{"compound": "Nb2O5", "space_group": "C2/m", "experiment": "Nb2O5 (C2/c): volume = 11.91 Å³/atom (diffraction)", "method": "PET-OMAD-S (machine-learned potential)", "remark": "doubtful: a label or description may not fit the structure that was computed", "mean atomic volume [A^3/atom]": 17.9}